We ran r2SCAN on La6Pd13Zn4 (space group Im-3m) and found that its cell volume per atom is 20 Å³/atom.

We ran r2SCAN+rVV10 on AuTeI (space group P2_1/c) and found that its cell volume per atom is 33 Å³/atom. As measured, it has a volume of 32.36 Å³/atom (diffraction).

When Ca2AgF6 (space group P-1) is calculated with r2SCAN, the cell volume per atom is 14 Å³/atom.

We ran r2SCAN on Pd5Pt3 (space group I-4m2) and found that its cell volume per atom is 15 Å³/atom.